DFT results

compound  space group  case  method  remark  result  lab value
AlLuO<sub>3</sub> perovskite  -  -  DFT (r2SCAN)  -  theoretical minimum vertical gap between the valence and conduction bands 6.77 eV  -
Ga<sub>2</sub>SiSe  I-42d  -  r²SCANh  -  net magnetization 0.00 μB per atom  -
Ca2BiO4  Pbam  (130) surface  DFT (r2SCAN)  -  ionization potential 4.68 eV  -
Nb3Te  Pm-3n  -  r²SCAN, intrinsic part, bands filled at 300 K  -  unconventional spin Hall conductivity (r²SCAN, spin polarisation along the spin flow) 0 ħ/e S/cm; σ<sub>SH</sub> (r2SCAN) -258 ħ/e S/cm  -
LaPdBi  F-43m  temperature: 300  hybrid DFT (HSE06)  -  phonon thermal conductivity along c at 300 K from Boltzmann transport calculations with the HSE06 hybrid functional 3.44 W/(m K)  -
AlCu<sub>5</sub>Pd<sub>4</sub>  P-1  -  r²SCAN, from the Fermi surface  -  average plasma frequency ω<sub>p</sub> 5.92 eV  -
Ru<sub>2</sub>ThSi<sub>2</sub>  I4/mmm  -  DFT (r2SCAN)  -  ratio of the second-largest to the largest principal plasma energy 0.61; solar absorptance α<sub>s</sub> (flat surface) 51 %; daylight transmittance at a film thickness of 10 nm 27 %; −ε′/ε″ (633 nm) 0.00; R(633 nm) 45 %; reflectance difference between polarizations at 633 nm 8 points  -
Mo<sub>2</sub>SBr<sub>2</sub>  Cmcm  -  r²SCAN+rVV10  -  mass density 5.54 g/cm^3; decomposition energy (negative if stable) -30 meV atom⁻¹; cohesive energy (E<sub>coh</sub>) 4.43 eV atom⁻¹  density = 5.656 g/cm³ (single crystal, 297 K, X-ray density, single-crystal XRD)
Sc3Mo4  R-3m  -  DFT (r2SCAN)  the magnetic order is undecided  maximum local moment m<sub>max</sub> 0.28 μ_B; J<sub>s</sub> 0.09 T; magnitude of the spin polarization at the Fermi level 18 %; energy change from FM to the most stable non-FM ordering 2 meV per magnetic atom  -
Mo<sub>3</sub>N<sub>2</sub>  C2/m  (001) face  DFT (r2SCAN)  -  surface energy 2.13 J m-2  -
MgCdSn2P4  I-4  -  AMSET without the carriers' screening of phonons (r²SCAN's bands fitted to HSE06's, with spin-orbit coupling)  -  Fröhlich scattering fraction for electrons in the impurity-free crystal at 600 K 95 %; AMSET n-type PF_best/PF_worst at 600 K and the optimal doping for the best axis 1.3; maximum n-type power factor along the best axis at 600 K (AMSET) 8.7 μW/(cm K²); n-type electrical conductivity from AMSET at a carrier density of 10¹⁹ cm⁻³ and T = 600 K 354 S/cm; electron mobility at n = 10¹⁹ cm⁻³ and 600 K (AMSET) 221 cm2/V·s  -
Y3Co3Ga8  Immm  -  DFT (r2SCAN)  -  maximum local moment m<sub>max</sub> 1.74 μ_B; J<sub>s</sub> 0.00 T; magnitude of the spin polarization at the Fermi level 0.00 %; energy change from FM to the most stable non-FM ordering -28 meV per magnetic atom  -
MnNaK<sub>2</sub>O<sub>4</sub>  P2<sub>1</sub>/m  -  r²SCAN+U  without LO-TO splitting  highest Γ-point phonon frequency 831 cm^-1  -
InMgCuTe<sub>3</sub>  Cm  -  AMSET without the carriers' screening of phonons (r²SCAN's bands fitted to HSE06's, with spin-orbit coupling)  -  relative contribution of polar optical phonons to hole scattering in the pure crystal at 600 K 95 %; p-type power factor anisotropy at 600 K (AMSET, best-axis peak over worst-axis value at the same doping) 3.0; (S²σ)_max for hole doping along the highest-PF axis (AMSET, T = 600 K) 27.4 μW/(cm K²); AMSET electrical conductivity at 600 K for a hole concentration of 10¹⁹ cm⁻³ 40 S/cm; hole mobility at p = 10¹⁹ cm⁻³ and 600 K (AMSET) 25 cm2/V·s  -
Sb<sub>3</sub>SeS<sub>3</sub>  P-1  -  r²SCAN+rVV10  -  net magnetization 0.00 μB per atom  -
V6Cr5Al  Immm  -  DFT (r2SCAN)  -  compression modulus 126 GPa  -
Re<sub>6</sub>Cs<sub>4</sub>S<sub>13</sub>  C2/c  -  an optimally tuned hybrid (PBE-based)  -  tuned short-range exact-exchange mixing parameter 21.9 %; WF spread Ω for the orbital used to tune the hybrid 2.75 Å²  -
In<sub>2</sub>PdSr  Cmcm  -  DFT (r2SCAN)  -  formation energy -0.70 eV atom⁻¹  -
PbGeO<sub>3</sub>  R-3  -  r²SCAN+rVV10  -  volume per atom 15.0 Å³/atom  PbGeO3 (P2/c): volume = 15.95 Å³/atom (diffraction)
KFe2As2  I4/mmm  -  DFT (r2SCAN)  -  compression modulus 36 GPa  bulk modulus = 40 GPa (tetragonal ThCr2Si2-type, powder, 300 K, high-pressure synchrotron XRD)
ZnWN2  P63/mmc  -  Boltzmann equation in r²SCAN  -  off-diagonal share of κ<sub>lat</sub> at 300 K with the r2SCAN meta-GGA 1.02 %; κ<sub>ph</sub> anisotropy ratio (max/min, 300 K, r2SCAN-BTE) 3.22; r2SCAN BTE phonon thermal conductivity κ<sub>ph</sub> in the direction of poorest heat conduction at 300 K 6.91 W/(m K); r2SCAN average phonon linewidth-to-frequency ratio at 300 K 1.2 %; average lattice thermal conductivity at 300 K from the Boltzmann transport equation with r2SCAN 17.16 W/(m K)  -
RuW<sub>5</sub>Ta<sub>6</sub>  Immm  -  the Boltzmann equation for a metal (r²SCAN, scaled by Ziman's formula, with PBEsol's spin-orbit correction)  -  r2SCAN Ziman electron-phonon resistivity at 77 K, SOC-corrected where applicable 1.01 μΩ-cm  -
GaHfCu<sub>2</sub>  Fm-3m  -  DFT (r2SCAN)  -  compression modulus 149 GPa  -
PtInGe  F-43m  -  r²SCAN+rVV10  -  net magnetization 0.00 μB per atom  -